ordered In0.5Al0.5N (Cm, monoclinic)
functional: r2SCAN
shortest distance from Al to its first shell of neighbours: 1.873 Å
longest distance from Al to its first shell of neighbours: 1.991 Å

ZrPtSe4 (P-3m1)
functional: optB88-vdW
density of states within about 0.2 eV of the Fermi level: 0.112 states/eV per atom

Cs2LiMnC6N6 (Fm-3m), -1% uniaxial strain along [110]
functional: PBE
largest spin moment on one atom: 1.802 μB
energy relative to the unstrained cell: 0.078 meV/atom
uniaxial stress, positive in tension: -0.112 GPa

Mg4 O8 Pb1 Si1 (F-43m, cubic)
functional: PBE
mean electron mass: 0.25 m_e

SbB3N4 (Imm2), on the lattice of AlB3N4
functional: GFN1-xTB (tight binding)
remark: doubtful: it relaxed to a cell whose proportions differ from the given one's by over 8%
density of states within about 0.2 eV of the Fermi level: 0.448 states/eV per atom

Al5 As6 In1 (Pmm2, orthorhombic)
functional: SCAN
theoretical smallest direct gap: 1.546 eV

WMoSe6 (Amm2)
functional: PET-MAD-S 1.6 (machine-learned potential)
remark: doubtful: it relaxed to a cell whose proportions differ from the given one's by over 8%; without LO-TO splitting
top optical phonon: 279 cm-1

S1 Te1 Ti1 (P6_3mc, hexagonal)
functional: LDA
remark: doubtful
density of states within about 0.2 eV of the Fermi level: 0.613 states/eV per atom

Ho1 Ni1 Sb1 (F-43m, cubic)
functional: r2SCAN
volume: 21.2 Å³/atom
measured: volume = 20.74 Å³/atom (diffraction)

Ni2 Pd1 Pt1 (R3m, rhombohedral), on the lattice of FePdNi2
functional: r2SCAN
net moment: 0.50 μB/atom

Ba5 Nb2 O15 V2 (P-3m1, trigonal)
functional: PBE+U
lattice constant a: 5.780 Å
lattice constant c: 11.80 Å

Al2 Ga1 In3 N6 (P31m, trigonal)
functional: PET-OMat-S (machine-learned potential)
remark: without LO-TO splitting
top optical phonon: 684 cm-1

Hf4ZrC4P (R3m)
functional: MACE-MPA-0 (machine-learned potential)
bulk modulus: 235 GPa

As2 Mg1 Na2 Zn1 (P-4m2, tetragonal)
functional: PET-MAD-S 1.6 (machine-learned potential)
bulk modulus: 41 GPa

Al3B3N5P (Amm2)
functional: rev-vdW-DF2
volume: 12.4 Å³/atom

TiWSi4 (F222)
functional: LDA
energy of formation: -0.53 eV/atom

As1 Bi3 Ga2 In2 (Imm2, orthorhombic), at 0.5 GPa
functional: r2SCAN
lattice constant a: 5.607 Å
lattice constant b: 5.638 Å
lattice constant c: 14.31 Å
density: 7.862 g/cm³
mean distance to the nearest neighbour: 2.776 Å
mean distance from the Bi site to its 5 nearest neighbours: 2.940 Å

ZrS2, sheet, -1% biaxial strain in its plane
functional: PBEsol
lowest optical phonon at the zone centre (negative if imaginary): 159.9 cm⁻¹

Mo (Im-3m, cubic)
functional: PBEsol
elastic constant C44: 108.8 GPa
measured: C44 = 108.9 GPa (bcc, 298 K)

Au2 Mn1 (I4/mmm, tetragonal), +0.8% biaxial strain in the (001) plane
functional: PET-OMat-S (machine-learned potential)
energy relative to the unstrained cell: 0.730 meV/atom
mean in-plane stress, positive in tension: 0.875 GPa

Nb2VSi6 (C222)
functional: r2SCAN
energy of formation: -0.49 eV/atom

Mg1 O3 Zn2 (P3m1, trigonal)
functional: MACE-MPA-0 (machine-learned potential)
energy of formation: -1.96 eV/atom

C2 In1 Lu6 Zn1 (P4/mmm, tetragonal)
functional: PBEsol
volume: 20.8 Å³/atom

As3 La1 O9 (C222_1, orthorhombic)
functional: PBEsol
mean electron mass: 0.65 m_e